Calculated properties

Al₂I₃Br₃ in P31m, no. 157
functional: HSE06
calculated smallest direct band-gap energy Eg,dir: 3.04 eV

Tl₅Rh₃Sr in P6/mmm, no. 191
functional: r²SCAN
formation energy from the elements: -0.11 eV/atom

KPH₂S₄ in Fdd2, no. 43
functional: r²SCAN+rVV10
G: 5.7 GPa
modulus of elasticity in tension: 14.9 GPa

AlInI₄ in I4₁/a, no. 88, temperature: 300, bands: hse06, carriers: holes, doping: 19
functional: r²SCAN's bands fitted to HSE06's (with spin-orbit coupling)
Eg used (HSE06+SOC): 2.96 eV

PdLaGe in Imm2, no. 44
functional: PBEsol, at 300 K with vibrations
mean atomic volume at T = 300 K from the PBEsol functional with lattice vibrations: 21.43 Å³/atom

WO₃ (tungsten(VI) oxide) in P2₁2₁2₁, no. 19
functional: r²SCAN, of the electrons alone, at long wavelengths
refractive index: 2.101
optical anisotropy Δn: 0.002
observed: WO3 (P21/c): refractive index = 2.5 (single crystal, 298 K, mean of principal indices, modified Chaulnes method), size of the birefringence = 0.42 (single crystal, 298 K, maximum birefringence, modified Chaulnes method)

Be₂W₃B₂ in Immm, no. 71
functional: r²SCAN
calculated band gap Eg: 0.00 eV

beta-molybdenum digermanide in I4/mmm, no. 139
functional: r²SCAN
average volume per atom: 15.0 Å³/atom
observed: MoGe2 (Pnma): volume = 15.65 Å³/atom (diffraction)

CdBa₅C₁₂O₁₂N₁₂ in R3̄, no. 148
functional: r²SCAN+rVV10
dn_avg/dP: 11.55 10⁻³ per GPa
largest stress-optical coefficient: 23.8 per TPa
max. AOFM for longitudinal acoustic waves: 8.06 10⁻¹⁵ s³/kg
highest value of the Brillouin figure n⁷p²/(ρv): 266.9 10⁻⁹ m² s/kg

orthorhombic lanthanum tantalate
functional: r²SCAN, of the electrons alone, at long wavelengths
optical anisotropy Δn: 0.063
refractive index: 2.171

Li₅GeSi in R3m, no. 160
functional: r²SCAN
formation energy from the elements: -0.34 eV/atom

PbBr₂ (lead(II) bromide) in Fm3̄m, no. 225
functional: optB86b-vdW
theoretical density: 6.18 g/cm^3
ΔE vs. competing phases: 46 meV per atom
observed: PbBr2 (Pnma): density = 6.667 g/cm³

RhAgCs₂Cl₆ in Fm3̄m, no. 225
functional: HSE06
calculated band gap Eg: 2.28 eV

RhCaAsF in P4/nmm, no. 129
functional: r²SCAN, from the Fermi surface
average plasma frequency: 3.22 eV

full-Heusler PbPd₂Lu
functional: r²SCAN
r2SCAN electron-phonon resistivity at 300 K in the lowest-resistivity direction: 45.59 μΩ·cm
ratio of the largest to the smallest principal resistivity calculated with r2SCAN: 1
r2SCAN electron-phonon resistivity at 77 K in the Ziman approximation: 10.99 μΩ·cm
temperature coefficient of resistivity (TCR) due to electron-phonon scattering at 300 K, calculated with r2SCAN: 0.337 % per K
Drude mean free time of electrons at 300 K from the r2SCAN functional: 3.7 fs
r2SCAN plasma frequency: 5.37 eV

ReOBr₂ in C2/m, no. 12
functional: r²SCAN
minimum plasma energy over polarizations: 0.96 eV
solar absorptance of a flat surface: 56 %
plasmonic FOM (−Re ε/Im ε) at 633 nm: 0.00
optical reflectance for 633 nm light: 44 %
T_vis (daylight, 10 nm thick film): 93 %